Computed values

Compound	Symmetry	Case	Functional	Result	experiment
SbSnPS₆	R3	-	r²SCAN	computed band gap 0.48 eV	-
Mg₂AgAlS₄	Ama2	-	HSE	energy relative to the I-42m order 38.87 meV/atom	-
Nb2TaVGe4Sb4	I4mm	-	MGGAC	density of states within about 0.4 eV of the Fermi level 0.252 states/eV per atom	-
PuOF (plutonium(III) oxyfluoride)	P4/nmm	-	GGA-PBEsol	lowest optical phonon at the zone centre (negative if imaginary) 98.07 cm⁻¹	-
L10 TiIr	-	[110] axis strained uniaxially by -1.6%	LDA	volume 14.2 Å³/atom	unstrained TiIr (P4/mmm): volume = 14.74 Å³/atom (diffraction)
ZrSnS₂Se₂	P3m1	under biaxial strain of +2.4% in the (0001) plane	GLLB-SC	electron effective mass 0.50 m_e	-
HgSnSeTe	Amm2	on the lattice of PbSnSeTe	HSE	density of states within about 0.2 eV of the Fermi level 0.375 states/eV per atom; mean Fermi velocity 6.064 10⁵ m/s	-
Nb₃Pd₄Si₄	Immm	-	OFR2	density of states within about 0.4 eV of the Fermi level 0.571 states/eV per atom	-